DFT-PBE run on TaMoIrCo5 [Amm2] finished: formation energy per atom = -0.20 eV atom⁻¹
DFT-PBE run on Mn6AuInC2 [P4/mmm] finished: highest spin moment of any atom = 2.506 μB
DFT-PBE run on rutile FeF2, in the MnF2 lattice finished: highest spin moment of any atom = 3.616 μB; vs experiment: unstrained FeF2 (P42/mnm): ordered moment = 4.05 μB (for Fe, at a low temperature)
revPBE run on PdNi3 [P4/mmm] finished: magnetization M = 0.59 μB per atom; vs experiment: Ni0.75Pd0.25 (alloy, Fm-3m): saturation moment per atom = 0.59 μB
BLYP run on NaMo6Se8 [R-3], at 4 GPa finished: DOS within ~0.4 eV of E_F = 0.541 states/eV per atom
DFT-PBE run on Mg3S2Te [P3m1] finished: calculated density = 2.763 g/cm³, average nearest-neighbour interatomic distance = 2.518 angstrom, cell length a = 4.205 angstrom, unit cell dimension c = 10.39 angstrom, average Mg-site bond length (4 nearest neighbors) = 2.589 angstrom
DFT (LDA) run on MgAgZn2 [Fm-3m], at 12 GPa finished: DOS within ~0.2 eV of E_F = 0.205 states/eV per atom, avg. Fermi velocity v_F = 13.03 10⁵ m/s
r²SCAN+D3(BJ)-ATM run on cubic SrF2 finished: static dielectric constant ε_0 = 6.5; vs experiment: static permittivity = 6.2 (fluorite, 298 K)